DFT results

When RhPdIn2 (Fm-3m) is calculated with LDA (VWN), the D(E) averaged from about 0.2 eV below to about 0.2 eV above E_F is 0.540 states/eV per atom and the average v_F is 6.481 10⁵ m/s.
We ran HSE on Ge3Se2S (Amm2) (+0.8% biaxial strain in the (001) plane) and found that its D(E) averaged from about 0.2 eV below to about 0.2 eV above E_F is 0.042 states/eV per atom.
When indium sulfide (In3S4) (Cmmm, No. 65) is calculated with r²SCAN, the D(E) averaged from about 0.2 eV below to about 0.2 eV above E_F is 0.133 states/eV per atom.
When 2H-niobium disulfide (uniaxial strain ∥ [11-20]: -1%) is calculated with rMGGAC, the D(E) averaged from about 0.2 eV below to about 0.2 eV above E_F is 0.879 states/eV per atom.
We ran r²SCAN+rVV10 on Rh4NiAl5 (P4/mmm) (on the lattice of Co4NiAl5) and found that its D(E) averaged from about 0.2 eV below to about 0.2 eV above E_F is 0.311 states/eV per atom.
When the Ti-Mo-Mn compound TiMoMn4 (F-43m, No. 216) (+1.6% (001) biaxial strain) is calculated with v2-sregTM (remark: doubtful: the average over energy may be far from the value at the Fermi level itself, and can even change the other way), the D(E) averaged from about 0.2 eV below to about 0.2 eV above E_F is 1.510 states/eV per atom.
We ran HSE on Pd2Ni3GeSi3 (Amm2) (remark: doubtful) and found that its D(E) averaged from about 0.2 eV below to about 0.2 eV above E_F is 0.221 states/eV per atom.
When RhNi7 (Fm-3m) is calculated with PBEsol+SOC, the D(E) averaged from about 0.2 eV below to about 0.2 eV above E_F is 1.700 states/eV per atom, the highest spin magnetic moment among all atomic sites is 0.762 Bohr magnetons and the largest orbital moment magnitude on any atom is 0.064 Bohr magnetons.
When the Ti-Nb compound Ti3Nb (Pmmn, No. 59) is calculated with LDA, the D(E) averaged from about 0.2 eV below to about 0.2 eV above E_F is 1.349 states/eV per atom.
When LaZr2Ir2 (I4/mmm) is calculated with r²SCAN+rVV10, the D(E) averaged from about 0.2 eV below to about 0.2 eV above E_F is 0.743 states/eV per atom.
When Cd3HgSe4 (Pm-3m) is calculated with WC, the D(E) averaged from about 0.2 eV below to about 0.2 eV above E_F is 0.242 states/eV per atom.
We ran LDA on GeP (R-3m) (on the lattice of SiP) and found that its D(E) averaged from about 0.2 eV below to about 0.2 eV above E_F is 0.084 states/eV per atom.
When TaSbRh6 (P4/mmm, No. 123) (uniaxial strain ∥ [110]: -3.6%) is calculated with BLYP, the D(E) averaged from about 0.2 eV below to about 0.2 eV above E_F is 0.640 states/eV per atom.
We ran LDA on hafnium zirconium nitride (Hf2Zr3N4) (P-3m1, No. 164) (+3% (0001) biaxial strain) (remark: doubtful: the average over energy may be far from the value at the Fermi level itself, and can even change the other way) and found that its D(E) averaged from about 0.2 eV below to about 0.2 eV above E_F is 0.523 states/eV per atom.
We ran GGA-PBEsol on WMoRuCo (Pmm2) and found that its D(E) averaged from about 0.2 eV below to about 0.2 eV above E_F is 1.047 states/eV per atom and its average v_F is 3.533 10⁵ m/s.
When zirconium tin nitride (Zr3SnN) (Cmcm, No. 63) (in the unit cell of Ti3SnN) is calculated with HSE, the D(E) averaged from about 0.2 eV below to about 0.2 eV above E_F is 0.367 states/eV per atom.
We ran r²SCAN+rVV10 on the Cu-Ni-In compound CuNi2In (I-4m2, No. 119) (in the unit cell of PtNi2In) and found that its D(E) averaged from about 0.2 eV below to about 0.2 eV above E_F is 0.616 states/eV per atom, its average v_F is 4.748 10⁵ m/s and its highest spin magnetic moment among all atomic sites is 0.000 Bohr magnetons.
We ran vdW-DF3-opt1 on the Au-Hg compound Au4Hg3 (Immm, No. 71) and found that its D(E) averaged from about 0.2 eV below to about 0.2 eV above E_F is 0.307 states/eV per atom.
We ran r²SCAN on Hf2TaS5Te (P3m1, No. 156) and found that its D(E) averaged from about 0.2 eV below to about 0.2 eV above E_F is 0.343 states/eV per atom.
We ran vdW-DF-cx on the Ru-Co-Ga compound Ru2Co3Ga (Cmmm, No. 65) and found that its D(E) averaged from about 0.2 eV below to about 0.2 eV above E_F is 1.080 states/eV per atom, its spin polarization near the Fermi level is 1.24 % and its highest spin magnetic moment among all atomic sites is 0.794 Bohr magnetons.
We ran HSE on cadmium zinc antimonide (Cd2ZnSb2) (P3m1, No. 156) and found that its D(E) averaged from about 0.2 eV below to about 0.2 eV above E_F is 0.208 states/eV per atom.
We ran AM05 on the Cu-Ni-Sn compound CuNiSn (P-62m, No. 189) (in the unit cell of PdNiSn) and found that its D(E) averaged from about 0.2 eV below to about 0.2 eV above E_F is 0.569 states/eV per atom.
We ran r²SCAN on the Ag-Pd-Al compound Ag5PdAl (P1, No. 1) and found that its D(E) averaged from about 0.2 eV below to about 0.2 eV above E_F is 0.297 states/eV per atom.
We ran BEEF-vdW on tin zirconium oxide (Sn2Zr2O) (P4/mmm, No. 123) and found that its D(E) averaged from about 0.2 eV below to about 0.2 eV above E_F is 0.755 states/eV per atom.
We ran r²SCAN on scandium yttrium selenide (Sc2YSe) (R3m, No. 160) and found that its D(E) averaged from about 0.2 eV below to about 0.2 eV above E_F is 0.997 states/eV per atom and its average v_F is 1.761 10⁵ m/s.
We ran HSE on neptunium (Np) (P4/nmm, No. 129) (+2% (001) biaxial strain) and found that its D(E) averaged from about 0.2 eV below to about 0.2 eV above E_F is 1.228 states/eV per atom, its average v_F is 2.927 10⁵ m/s, its E_strain is 29.84 meV atom⁻¹ and its mean in-plane stress (negative in compression) is 12.54 GPa.
We ran LDA on the Mn-Ga compound MnGa4 (Im-3m, No. 229) (-1% (110) biaxial strain) (remark: not the ground state) and found that its D(E) averaged from about 0.2 eV below to about 0.2 eV above E_F is 0.615 states/eV per atom, its spin polarization near the Fermi level is 12.00 %, its highest spin magnetic moment among all atomic sites is 0.174 Bohr magnetons, its E_strain is 2.656 meV atom⁻¹ and its mean in-plane stress (negative in compression) is -2.602 GPa. In the lab, unstrained MnGa4 (cubic PtHg4 type, Im-3m) shows an ordered moment of 0.8 μB (for Mn, 1.5 K, neutron powder diffraction).
When the Hf-In compound Hf8In (I4/mmm, No. 139) (in the unit cell of Ti8In) is calculated with GGA-PBEsol, the D(E) averaged from about 0.2 eV below to about 0.2 eV above E_F is 0.768 states/eV per atom.
We ran GGA-PBEsol on copper germanide (Cu8Ge) (I4/mmm, No. 139) (+0.5% (001) biaxial strain) and found that its D(E) averaged from about 0.2 eV below to about 0.2 eV above E_F is 0.297 states/eV per atom, its E_strain is 0.256 meV atom⁻¹ and its mean in-plane stress (negative in compression) is 0.719 GPa.
When the Pt-Pd-Cu compound PtPd6Cu (P4/mmm, No. 123) is calculated with OFR2, the D(E) averaged from about 0.2 eV below to about 0.2 eV above E_F is 1.712 states/eV per atom.
We ran MS-B86bl on the Pd-In compound Pd8In (I4/mmm, No. 139) and found that its D(E) averaged from about 0.2 eV below to about 0.2 eV above E_F is 1.123 states/eV per atom.
We ran GGA-PBEsol on the Ti-Ru-Al compound TiRu2Al (P4/mmm, No. 123) and found that its D(E) averaged from about 0.2 eV below to about 0.2 eV above E_F is 0.645 states/eV per atom and its average v_F is 3.850 10⁵ m/s.